Computed values

Calculations on HRhS2 (Pmn21) (+1% biaxial strain in the (010) plane) with r2SCAN+D3(BJ) (remark: without LO-TO splitting) yield a top zone-centre optical mode of 2610 cm^-1.
With HSE06, we obtain for PtCdAgZn (P4mm) (remark: doubtful: it relaxed to a cell whose proportions differ from the given one's by over 8%; without LO-TO splitting) a top zone-centre optical mode of 176 cm^-1.
Calculations on B4N2PAs (R3m) (+0.8% uniaxial strain along [11-20]) with SevenNet-l3i5 (machine-learned potential) (remark: without LO-TO splitting) yield a top zone-centre optical mode of 1088 cm^-1.
With AM05, we obtain for Ba₂SbBr (No. 123) (fixed Sr₂SbBr cell) (remark: without LO-TO splitting) a top zone-centre optical mode of 159 cm^-1.
Calculations on Hf4FeNi (P4/mmm) (on the lattice of Ti4FeNi) with PET-OMat-S (machine-learned potential) (remark: without LO-TO splitting) yield a top zone-centre optical mode of 265 cm^-1.
With HSE06+D3, we obtain for YFI₂ (No. 194) (-1.5% (112̄0) biaxial strain) (remark: without LO-TO splitting) a top zone-centre optical mode of 302 cm^-1.
With r2SCAN, we obtain for orthorhombic copper germanium selenide (-0.5% (001) biaxial strain) (remark: without LO-TO splitting) a top zone-centre optical mode of 272 cm^-1.
With r2SCAN, we obtain for CoInO₄ (No. 14) (fixed IrInO₄ cell) (remark: without LO-TO splitting) a top zone-centre optical mode of 603 cm^-1.
With PBEsol, we obtain for K₆Ag₂IBr₃ (No. 5) (remark: without LO-TO splitting) a top zone-centre optical mode of 131 cm^-1.
With PET-OMAD-S (machine-learned potential), we obtain for TiRuAl₆ (No. 123) (remark: without LO-TO splitting) a top zone-centre optical mode of 366 cm^-1.
With r2SCAN, we obtain for Ga₄AlN₄As (No. 160) (remark: without LO-TO splitting) a top zone-centre optical mode of 662 cm^-1.
With PET-OMat-S (machine-learned potential), we obtain for In5SnSb3Te (P1) (remark: without LO-TO splitting) a top zone-centre optical mode of 173 cm^-1.
With r2SCAN, we obtain for InGa₂AlSb₂As₂ (No. 8) (-1% uniaxial deformation along [001]) (remark: without LO-TO splitting) a top zone-centre optical mode of 340 cm^-1.
Calculations on Sc₂MoO₆ (No. 121) with PBEsol (remark: without LO-TO splitting) yield a top zone-centre optical mode of 956 cm^-1.
Calculations on tetragonal zircon bismuth vanadate (No. 141) (-0.8% uniaxial deformation along [100]) with PBEsol (remark: without LO-TO splitting) yield a top zone-centre optical mode of 865 cm^-1. In the lab, unstrained BiVO4 (I41/amd) shows a highest zone-centre phonon of 858 cm⁻¹ (Raman).
With LDA, we obtain for Ca₂Hg₂SiGe (No. 187) (remark: without LO-TO splitting) a top zone-centre optical mode of 280 cm^-1.
With HSE06, we obtain for CrB4 (Immm) (-0.8% uniaxial strain along [100]) (remark: without LO-TO splitting) a top zone-centre optical mode of 1009 cm^-1.
Calculations on MgY3C (Pm-3m) (+3% uniaxial strain along [110]) with HSE06 (remark: without LO-TO splitting) yield a top zone-centre optical mode of 323 cm^-1.
With r2SCAN, we obtain for Zr₃Au₆Fe₂Co (No. 12) (remark: without LO-TO splitting) a top zone-centre optical mode of 215 cm^-1.
With PBEsol, we obtain for Ca2PH (P-3m1) (remark: without LO-TO splitting) a top zone-centre optical mode of 535 cm^-1.
Calculations on PbAgBi (No. 186) (fixed CdAgBi cell) with PET-OMAD-S (machine-learned potential) (remark: without LO-TO splitting) yield a top zone-centre optical mode of 149 cm^-1.
With PET-MAD-S 1.6 (machine-learned potential), we obtain for AgBSe₂ (No. 9) (remark: without LO-TO splitting) a top zone-centre optical mode of 813 cm^-1.
With GFN1-xTB (tight binding), we obtain for rock-salt indium phosphide (-2.25% uniaxial deformation along [111]) (remark: without LO-TO splitting) a top zone-centre optical mode of 242 cm^-1. Experimentally, InP (F-43m) has a highest zone-centre phonon of 304 cm⁻¹ (at room temperature, by Raman scattering, on a single crystal).
With PBEsol, we obtain for TiTaZnC (No. 160) (remark: without LO-TO splitting) a top zone-centre optical mode of 694 cm^-1.
With SevenNet-0+D3(BJ) (machine-learned potential), we obtain for Cu2CdSiSe2Te2 (C2) (remark: without LO-TO splitting) a top zone-centre optical mode of 389 cm^-1.
With CHGNet 0.3.0 (machine-learned potential), we obtain for Sc₃NiCu₂ (No. 65) (P = 4 GPa) (remark: without LO-TO splitting) a top zone-centre optical mode of 179 cm^-1.
Calculations on RbAlC2O6 (R-3) with PBEsol (remark: without LO-TO splitting) yield a top zone-centre optical mode of 1434 cm^-1.
With LDA, we obtain for zinc tin arsenide (No. 160) (remark: without LO-TO splitting) a top zone-centre optical mode of 253 cm^-1.
With PBEsol, we obtain for CaNiF6 (R-3) (+1.5% uniaxial strain along [1-100]) (remark: without LO-TO splitting) a top zone-centre optical mode of 624 cm^-1.
Calculations on MgBe₅S₂Te₄ (No. 156) with HSE06 (remark: without LO-TO splitting) yield a top zone-centre optical mode of 618 cm^-1.
Calculations on orthorhombic perovskite lanthanum gallate (+1.5% biaxial strain parallel to (001), zero out-of-plane strain) with r2SCAN (remark: without LO-TO splitting) yield a top zone-centre optical mode of 668 cm^-1.
With HSE06, we obtain for La₃NiAl₅ (No. 189) (remark: without LO-TO splitting) a top zone-centre optical mode of 266 cm^-1.